First-principles data

Formula  Symmetry  Functional  Magnetization M [Bohr magnetons per atom]  experiment
LaMnGe2  Cmcm  r2SCAN  0.0  -
rhombohedral Ga$_3$Rh$_4$Mn  R-3m  r2SCAN  0.6  -
tetragonal Pt$_2$IrRh$_3$  P4/mmm  r2SCAN  0.0  -
triclinic ZnLa$_3$Si  P-1  r2SCAN  0.2  -
K3AgNp2O9  P-3m1  r2SCAN  0.0  -
monoclinic Cu$_2$O$_5$S  C2/m  r2SCAN  0.0  CuS0.5O2.5 (alloy, C2/m): saturation moment per atom = 0.0575 μB (along b, 1.5 K, neutron diffraction)
monoclinic NpCu$_2$Ag$_2$S$_4$  C2/m  r2SCAN  0.0  -
monoclinic In$_2$IrSr$_6$  P2$_1$/c  r2SCAN  0.1  -
orthorhombic FeHfSi  Pnma  r2SCAN  0.7  -
trigonal PuCaTe$_2$  P-3m1  r2SCAN+rVV10  1.5  -
tetragonal Co$_2$CeAs$_2$  I4/mmm  r2SCAN  0.3  saturation moment per atom = 0.2 μB (single crystal, 2 K, magnetization against field)
monoclinic Zn$_2$O$_{10}$Se$_2$  P2$_1$/c  r2SCAN  0.1  -
monoclinic Pt$_4$Co$_3$W$_2$  C2/m  r2SCAN  0.0  -
trigonal Mn$_3$La$_2$SrO$_9$  P-3c1  r2SCAN+U  0.7  -
triclinic WRbF$_6$  P-1  r2SCAN+U  0.1  -
monoclinic VSr$_2$F$_6$  P2$_1$/c  r2SCAN+U  0.3  -
monoclinic U$_3$HgCs$_2$S$_8$  Cm  r2SCAN+rVV10  0.3  -
monoclinic Pt$_3$Rh$_2$Ni$_4$  C2/m  r2SCAN  0.7  -
Ag2CuPdF6  P21/c  r2SCAN+U  0.0  -
monoclinic Ca2CrRuO6  P21/c, no. 14  r2SCAN+U  0.0  -
monoclinic CuY$_3$Si$_3$  C2/m  r2SCAN  0.0  -
triclinic Au$_3$Pt$_2$Pd$_6$  P-1  r2SCAN  0.2  -
cubic AuLa$_2$Ge  Fm-3m  r2SCAN  0.2  -
tetragonal IrZnSr$_2$O$_6$  I4/m  r2SCAN  0.0  -
monoclinic Sn$_4$Y$_3$Ba$_2$  P2$_1$/c  r2SCAN  0.1  -
hexagonal In$_3$Co$_2$La$_3$  P-62m  r2SCAN  0.0  -
monoclinic Pa$_2$CeK$_2$Se$_6$  C2/m  r2SCAN+rVV10  0.4  -
trigonal Sn$_6$Ti$_{10}$B  P-31m  r2SCAN  0.0  -
orthorhombic Pd$_2$Y$_7$Te$_2$  Imm2  r2SCAN  0.1  -
hexagonal In$_9$Fe$_2$Sr  P6/mmm  r2SCAN  0.0  -
orthorhombic In$_2$Au$_8$Mn  Immm  r2SCAN  0.4  -
monoclinic IrV$_2$Ge  P2$_1$/m  r2SCAN  0.0  -